Simulation summary

| Formula | Space group | Case | Functional | Remark | Result | lab value |
|---|---|---|---|---|---|---|
| ScCo2B2 | Fddd | - | DFT (r2SCAN) | - | density 5.561 g/cm³; mean distance to the nearest neighbour 2.053 Å; lattice constant a 5.273 Å; lattice constant b 8.346 Å; lattice constant c 10.01 Å; mean distance from the Sc site to its 18 nearest neighbours 2.875 Å | - |
| Cs5H4F | No. 166 | - | r²SCAN+D3(BJ) | without LO-TO splitting | highest zone-center phonon frequency 737 cm-1 | - |
| Ge2STe | R-3m | - | DFT (PBEsol) | - | lowest optical phonon at the zone centre (negative if imaginary) -109.7 cm⁻¹ | - |
| Al2TiO5 | No. 63 | on the lattice of Sc2TiO5 | hybrid DFT (HSE06) | - | theoretical smallest direct gap 4.468 eV | - |
| CaLaPt4 | No. 12 | - | r²SCAN+SOC | - | density of states within about 0.4 eV of the Fermi level 0.559 states/eV per atom | - |
| Au2AgZn4 | No. 166 | - | DFT-LDA | - | density of states within about 0.2 eV of the Fermi level 0.263 states/eV per atom | - |
| HgZn4S2Te3 | No. 160 | - | Stillinger-Weber (force field) | without LO-TO splitting | highest zone-center phonon frequency 412 cm-1 | - |
| PdCuIn2 | No. 164 | - | hybrid DFT (HSE06) | - | density of states within about 0.4 eV of the Fermi level 0.369 states/eV per atom; highest zone-centre vibration of the computed cell 212.7 cm⁻¹ | - |
| Ti10CdIn | No. 12 | -3% uniaxial strain along [100] | DFT (r2SCAN) | - | longest distance from Cd to its first shell of neighbours 3.001 Å; mean transverse strain 1.273 % | - |
| AuCuIn4 | No. 123 | - | BEEF-vdW | - | density of states within about 0.4 eV of the Fermi level 0.377 states/eV per atom | - |
| CaCuPtSi2 | No. 119 | +1.2% biaxial strain in the (001) plane | hybrid DFT (HSE06) | - | theoretical band gap 0.0 eV | - |
| K2ThCu2S4 | No. 12 | at 6 GPa | hybrid DFT (HSE06) | - | theoretical smallest direct gap 1.822 eV | K2ThCu2S4 (C2/m) at ambient pressure: optical gap 2.17 eV (at an unstated temperature, by optical spectroscopy) |
| antiperovskite Co3InN | - | - | WC | - | density of states within about 0.4 eV of the Fermi level 0.771 states/eV per atom; spin polarisation near the Fermi level -39.31 %; largest spin moment on one atom 0.893 μB | - |
| CuBi2VO6 | No. 12 | on the lattice of CuBi2MnO6 | DFT (r2SCAN) | doubtful: a control may not isolate what it is meant to, or may not be quite as described | theoretical band gap 0.2 eV | - |
| TaPt2 | No. 63 | - | DFT (r2SCAN) | - | phonon-limited resistivity at 300 K 23 μΩ cm | - |
| Mg3V2O8 | No. 64 | +3.6% uniaxial strain along [001], other dimensions held | PBE0 | - | theoretical band gap 5.7 eV | unstrained Mg3V2O8 (Cmce): optical gap 3.85 eV (fundamental absorption boundary, optical absorption) |
| TaIn3 | No. 139 | - | DFT (r2SCAN) | - | density 10.55 g/cm³; mean distance to the nearest neighbour 2.959 Å; lattice constant a 4.185 Å; lattice constant c 9.443 Å; mean distance from the Ta site to its 12 nearest neighbours 3.090 Å | - |
| RbPtO6I | P312 | on the lattice of KPtO6I | GW (G0W0 from PBEsol) | - | theoretical band gap 4.0 eV | - |
| K2Na2GeO4 | No. 12 | - | SevenNet-l3i5+D3(BJ) (machine-learned potential) | without LO-TO splitting | highest zone-center phonon frequency 525 cm-1 | - |
| CoTe | No. 194 | - | DFT (PBEsol) | - | density of states within about 0.4 eV of the Fermi level 0.848 states/eV per atom | - |
| CuAgB2S4 | I-4 | +2.4% biaxial strain in the (100) plane, other dimensions held | DFT (PBEsol) | - | energy relative to the unstrained cell 12.60 meV/atom; mean in-plane stress, positive in tension 5.418 GPa | - |
| CdAs2 | No. 98 | -0.8% uniaxial strain along [110] | hybrid DFT (HSE06) | - | theoretical band gap 0.9 eV | unstrained CdAs2 (tetragonal, I4122): band gap 1.0 eV |
| MgTiN2 | No. 166 | at 4.5 GPa | revTPSS | - | theoretical band gap 0.3 eV | - |
| RbSnAs | No. 160 | - | DFT-LDA | - | hole mass (harmonic mean over directions) 0.203 m_e | - |